formula	space group	case	functional	remark	result	expt.
eta-AuSn4	Ccce	-	SCAN	-	density of electronic states g(E) within roughly 0.2 eV on either side of the Fermi level 0.401 states/eV per atom	-
Ag₂PdSn	Pm, #6	uniaxially strained by +0.8% along [100]	PBEsol	-	density of electronic states g(E) within roughly 0.2 eV on either side of the Fermi level 0.356 states/eV per atom; E_strained − E_unstrained 0.257 meV per atom; stress along the uniaxial loading direction (positive for tension) 0.667 GPa	-
ZnGeNAs	P3m1	at 7.5 GPa	PBEsol	-	density of electronic states g(E) within roughly 0.2 eV on either side of the Fermi level 0.477 states/eV per atom	-
Ga₂BSb₃	P3m1, #156	-	PBEsol	-	density of electronic states g(E) within roughly 0.2 eV on either side of the Fermi level 0.046 states/eV per atom; isotropic shear modulus μ (Hill approximation) 37.44 GPa; Hill Young's modulus E_H 93.81 GPa; elastic tensor component C11 111.9 GPa; elastic tensor component C12 37.40 GPa; elastic tensor component C13 32.77 GPa	-
NaLaAg₂Zn₂	Cm, #8	uniaxially strained by +0.8% along [010]	PBE	-	density of electronic states g(E) within roughly 0.2 eV on either side of the Fermi level 0.607 states/eV per atom; E_strained − E_unstrained 0.273 meV per atom; stress along the uniaxial loading direction (positive for tension) 0.549 GPa	-
Zn₂Ge₂C₃	R3m, #160	-	PBEsol	-	density of electronic states g(E) within roughly 0.2 eV on either side of the Fermi level 0.162 states/eV per atom	-
RbCu₄S₃	P4/mmm, #123	+5.4% shear, axes [110] and [001]	PBE	-	density of electronic states g(E) within roughly 0.2 eV on either side of the Fermi level 0.519 states/eV per atom; E_strained − E_unstrained 3.097 meV per atom; shear component of the stress tensor 1.001 GPa	-
tungsten monophosphide (WP)	P-6m2, #187	-	PBE	-	density of electronic states g(E) within roughly 0.2 eV on either side of the Fermi level 0.400 states/eV per atom; mean Fermi speed 6.599 10⁵ m/s	-
ordered Sn₀.₅Si₂.₅C	Cm, #8	ε_biax = +3% in the (001) plane	RPBE	-	density of electronic states g(E) within roughly 0.2 eV on either side of the Fermi level 0.072 states/eV per atom; E_strained − E_unstrained 19.34 meV per atom; ⟨σ_∥⟩ (tension positive) 5.925 GPa	-
ordered Zr₀.₅Ti₀.₅N	R-3m, #166	-	PBE	-	density of electronic states g(E) within roughly 0.2 eV on either side of the Fermi level 0.408 states/eV per atom	-
Ni₃Si₂	P-6m2, #187	-	PBEsol	-	density of electronic states g(E) within roughly 0.2 eV on either side of the Fermi level 0.426 states/eV per atom	-
CoCu2	P-3m1	on the lattice of PtCu2	WC	-	density of electronic states g(E) within roughly 0.2 eV on either side of the Fermi level 0.900 states/eV per atom; mean Fermi speed 3.547 10⁵ m/s; electron spin polarization in an energy window around E_F -62.22 %; maximum local spin moment 1.712 μB	-
CoNi3	R-3m	-	WC	-	density of electronic states g(E) within roughly 0.2 eV on either side of the Fermi level 1.214 states/eV per atom; mean Fermi speed 2.968 10⁵ m/s; electron spin polarization in an energy window around E_F -72.74 %; maximum local spin moment 1.676 μB	CoNi3 (alloy, Fm-3m): ordered moment = 1.9 μB (for Co, neutron diffuse scattering)
ordered Sn₀.₁₂₅Ge₀.₈₇₅	Cm, #8	+6.75% shear, axes [010] and [100]	PBE	-	density of electronic states g(E) within roughly 0.2 eV on either side of the Fermi level 0.055 states/eV per atom; E_strained − E_unstrained 11.70 meV per atom; shear component of the stress tensor 2.153 GPa	-
ScPt₃B	Pm-3m, #221	in the unit cell of ScRh₃B	PBEsol	doubtful: the average over energy may be far from the value at the Fermi level itself, and can even change the other way	density of electronic states g(E) within roughly 0.2 eV on either side of the Fermi level 0.625 states/eV per atom	-
Ca₂AgSn	Amm2, #38	ε_biax = +2.4% in the (100) plane	PBE+D3(BJ)	doubtful: the k-mesh, or the interpolation on it, may be too coarse	density of electronic states g(E) within roughly 0.2 eV on either side of the Fermi level 0.576 states/eV per atom; mean Fermi speed 4.116 10⁵ m/s	-
Mn₂AlBi₃	P-6m2, #187	pressurized to 9 GPa	r2SCAN	-	density of electronic states g(E) within roughly 0.2 eV on either side of the Fermi level 0.581 states/eV per atom; electron spin polarization in an energy window around E_F -8.02 %; maximum local spin moment 3.391 μB	-
L10 NiPd	-	-	WC	-	density of electronic states g(E) within roughly 0.2 eV on either side of the Fermi level 1.690 states/eV per atom; mean Fermi speed 2.718 10⁵ m/s; electron spin polarization in an energy window around E_F -76.14 %; maximum local spin moment 0.798 μB	-
TaMoSe₄	P2/m, #10	pressurized to 1 GPa	rev-vdW-DF2	-	density of electronic states g(E) within roughly 0.2 eV on either side of the Fermi level 0.535 states/eV per atom	-
V₂Se₂Te	R3m, #160	-	LAK	-	density of electronic states g(E) within roughly 0.2 eV on either side of the Fermi level 0.853 states/eV per atom; electron spin polarization in an energy window around E_F 92.70 %; maximum local spin moment 2.187 μB	-
TiMoCoAl	Pmmm, #47	ε_biax = -1.5% in the (010) plane	WC	-	density of electronic states g(E) within roughly 0.2 eV on either side of the Fermi level 1.032 states/eV per atom; mean Fermi speed 3.079 10⁵ m/s; E_strained − E_unstrained 6.602 meV per atom; ⟨σ_∥⟩ (tension positive) -4.914 GPa	-
CrAu₄	I4/m, #87	-	PBE	-	density of electronic states g(E) within roughly 0.2 eV on either side of the Fermi level 0.495 states/eV per atom; electron spin polarization in an energy window around E_F 28.08 %; maximum local spin moment 3.562 μB	ordered moment = 3.2 μB (Au4X structure, for Cr, literature magnetic measurement)
Pb₃HgVP₄	P-43m, #215	-	SCAN	doubtful	density of electronic states g(E) within roughly 0.2 eV on either side of the Fermi level 0.432 states/eV per atom	-
AgPd₂AuSn₂	P3m1, #156	-	PBEsol	-	density of electronic states g(E) within roughly 0.2 eV on either side of the Fermi level 0.333 states/eV per atom	-
MgBi	P-6m2, #187	ε_biax = +1% in the (0001) plane	PBEsol	-	density of electronic states g(E) within roughly 0.2 eV on either side of the Fermi level 0.527 states/eV per atom; mean Fermi speed 9.945 10⁵ m/s; E_strained − E_unstrained 0.937 meV per atom; ⟨σ_∥⟩ (tension positive) 0.610 GPa	-
LiMoC₂	R-3m, #166	-	PBEsol	-	density of electronic states g(E) within roughly 0.2 eV on either side of the Fermi level 0.366 states/eV per atom; mean Fermi speed 4.446 10⁵ m/s	-
Co2IrAl	C2/m	on the lattice of Co2NiAl	PBEsol	-	density of electronic states g(E) within roughly 0.2 eV on either side of the Fermi level 0.941 states/eV per atom; mean Fermi speed 2.781 10⁵ m/s; direction-averaged ω_p 4.641 eV; ρ_0λ averaged over transport directions 7.820 10⁻¹⁶ Ω m²	-
WN	P63/mmc	-	LDA	-	density of electronic states g(E) within roughly 0.2 eV on either side of the Fermi level 0.398 states/eV per atom; mean Fermi speed 8.022 10⁵ m/s	-
Ta₃WC₂N₂	Cm, #8	ε_biax = -1.2% in the (100) plane	TPSS	-	density of electronic states g(E) within roughly 0.2 eV on either side of the Fermi level 0.374 states/eV per atom	-
CuVS₂	P-3m1, #164	-	PBE	not the ground state	density of electronic states g(E) within roughly 0.2 eV on either side of the Fermi level 0.966 states/eV per atom; mean Fermi speed 1.243 10⁵ m/s; electron spin polarization in an energy window around E_F 93.83 %; maximum local spin moment 1.751 μB	-
δ-titanium(II) hydride	-	-	LDA	-	density of electronic states g(E) within roughly 0.2 eV on either side of the Fermi level 0.582 states/eV per atom; mean Fermi speed 1.915 10⁵ m/s	-
Pb5C3Ge2	I-4m2	at 3 GPa	BLYP	-	density of electronic states g(E) within roughly 0.2 eV on either side of the Fermi level 0.326 states/eV per atom	-